Calculated properties

crystal; symmetry; method; V/N [Å^3/atom]; experiment
rhombohedral InAlO3; R-3c, #167; SevenNet-l3i5 (machine-learned potential); 10.3; -
tetragonal AgInTe2; I-42d, #122; PET-MAD-S 1.6 (machine-learned potential); 34.0; volume = 33.02 Å³/atom (diffraction)
monoclinic PdSeO3; P21/m, #11; LDA; 13.6; volume = 15.14 Å³/atom (193 K, diffraction)
monoclinic Y3Sc2InN6; Cm, #8; PET-MAD-S 1.6 (machine-learned potential); 13.2; -